First-principles data

fluorite-type lanthanum dihydride, +0.5% equibiaxial strain in (001) by r²SCAN -> electronic DOS in a window of about ±0.2 eV centered on the Fermi energy 0.306 states/eV per atom, average Fermi velocity 5.315 10⁵ m/s, direction-averaged Drude plasma frequency 3.958 eV, basal-plane Drude plasma energy ħω_p 3.936 eV, unscreened plasma frequency along c 4.001 eV, (ρλ)_avg over directions 17.40 10⁻¹⁶ Ω m²; vs measured: LaH2 (Fm-3m): plasma energy 3.88 eV (film, ellipsometry)
Cu1 Ni1 in I4_1/amd, #141 by GGA-PBEsol (remark: doubtful) -> electronic DOS in a window of about ±0.2 eV centered on the Fermi energy 1.114 states/eV per atom
D022 titanium trialuminide, ε = +2% along [110], all other strain components zero by GGA-PBEsol -> electronic DOS in a window of about ±0.2 eV centered on the Fermi energy 0.461 states/eV per atom, average Fermi velocity 4.426 10⁵ m/s, direction-averaged Drude plasma frequency 4.176 eV, (ρλ)_avg over directions 14.35 10⁻¹⁶ Ω m², E(ε) − E(0) 5.098 meV atom⁻¹, σ (uniaxial, tension positive) 5.141 GPa
MoVC2 in P-3m1 by r²SCAN -> electronic DOS in a window of about ±0.2 eV centered on the Fermi energy 0.757 states/eV per atom, average Fermi velocity 3.018 10⁵ m/s